With DFT (PBEsol), we obtain for MgCdZn2O4 [P3m1] a V/N of 12.8 Å³ per atom.

Calculations on Zn$_{4}$Mg$_{3}$S$_{7}$ [R3m] with AM05 yield a hole effective mass (harmonic mean over directions) of 0.577 m_0.

Calculations on Zn$_{3}$Be$_{2}$Se$_{4}$Te [R3m] with r²SCANh yield a calculated band-gap energy of 2.64 eV.

With r²SCAN+rVV10, we obtain for SnIn$_{2}$Se [I$\bar{4}$2d] a calculated band-gap energy of 0.00 eV.

With DFT (r2SCAN), we obtain for AlLi$_{2}$ [Cmcm] (constrained to the Li$_{2}$Ga lattice) a calculated band-gap energy of 0.00 eV.

With SCAN+rVV10, we obtain for Cr$_{2}$MnMo$_{3}$V$_{6}$ [Cmmm] (+2.4% axial strain along [010] at fixed cross-section) a mean density of states in a window of roughly ±0.4 eV centred on E$_{F}$ of 0.784 states/eV per atom.

With DFT (r2SCAN), we obtain for InAl3P3Sb [P3m1] (on the lattice of GaAl3P3Sb) a calculated band-gap energy of 0.61 eV.

With DFT (r2SCAN), we obtain for Al$_{2}$B$_{2}$PAs$_{3}$ [Cm] a lattice parameter a of 13.37 Å, a b-axis lattice constant of 3.630 Å, a c-axis length of 6.432 Å, a ρ$_{calc}$ of 3.927 g/cm3, a mean NN distance of 2.164 Å and a conventional unit cell angle β of 116.2 °.

With DFT (r2SCAN), we obtain for Ca$_{3}$SSe$_{2}$ [Immm] a lattice parameter a of 4.137 Å, a b-axis lattice constant of 5.862 Å, a c-axis length of 12.43 Å, a ρ$_{calc}$ of 3.419 g/cm3, a mean NN distance of 2.903 Å and an average distance from Ca to its 6 nearest neighbors of 2.929 Å.

With hybrid DFT (HSE06), we obtain for Ga$_{2}$InIr$_{3}$Fe$_{3}$Ti$_{3}$ [Imm2] a calculated band-gap energy of 1.22 eV.

Calculations on Cs4AgI3 [Cmmm] with hybrid DFT (HSE06) yield a V/N of 59.8 Å³ per atom.

Calculations on ordered Mg$_{0.75}$Cd$_{0.25}$O [C2/m] with DFT-LDA yield a V/N of 10.1 Å³ per atom.

With DFT (r2SCAN), we obtain for HgTi [P4/nmm] a lowest zone-center optical phonon frequency (negative if imaginary) of 33.70 1/cm.

With DFT (PBEsol), we obtain for EuC$_{2}$ [I4/mmm] ((001) in-plane biaxial strain of +1%) a V/N of 15.8 Å³ per atom. As measured, unstrained EuC2 (C2/c) has a volume of 18.70 Å³/atom (298 K, diffraction).

Calculations on ordered RuAl$_{0.5}$Ga$_{0.5}$ [P4/mmm] with DFT (PBEsol) (remark: without LO-TO splitting) yield an ω$_{max}$(Γ) of 334 1/cm.

With hybrid DFT (HSE06), we obtain for AlGa$_{5}$Sb$_{6}$ [Pmm2] a calculated smallest direct gap of 0.958 eV.

Calculations on B2 CoGa [Pm-3m] with SCAN yield a mean density of states in a window of roughly ±0.2 eV centred on E$_{F}$ of 0.594 states/eV per atom and an average Fermi velocity of 2.552 10⁵ m/s.

Calculations on NbAlBa$_{2}$O$_{6}$ [Fm$\bar{3}$m] (under 6 GPa pressure) with HISS+SOC yield a calculated band-gap energy of 5.25 eV.

Calculations on InGeS$_{3}$ [C2/m] with optB86b-vdW (remark: doubtful: it includes the strain energy of another functional's geometry) yield an E$_{f}$ of -0.48 eV atom⁻¹.

With r²SCAN0, we obtain for B1 PbS a calculated smallest direct gap of 1.643 eV. In experiments on PbS (Fm-3m), the smallest direct gap is 0.41 eV (rocksalt, 300 K, direct).

With PET-MAD-S 1.6+D3(BJ) (machine-learned potential), we obtain for InAgCa$_{2}$Te$_{4}$ [I$\bar{4}$2m] an elastic stiffness c44 of 6.02 GPa and a Poisson's ratio (Voigt–Reuss–Hill average) of 0.431.

Calculations on SnAg$_{2}$Ca [Fm$\bar{3}$m] with r²SCAN+rVV10 (remark: doubtful) yield an average Fermi velocity of 9.743 10⁵ m/s.

Calculations on Al$_{2}$ScRhS$_{6}$ [R$\bar{3}$] with PBEsol+DMFT yield a calculated band-gap energy of 1.39 eV.

With DFT (PBEsol), we obtain for Li$_{3}$SbS$_{3}$Te [R3m] a V/N of 29.6 Å³ per atom.